First-principles data

Crystal & Space group & measured & Method & Mean atomic volume [Å^3/atom] \\
\hline
hexagonal WRh3 & P6_3/mmc, #194 & volume = 14.00 Å³/atom (diffraction) & HSE06 & 13.8 \\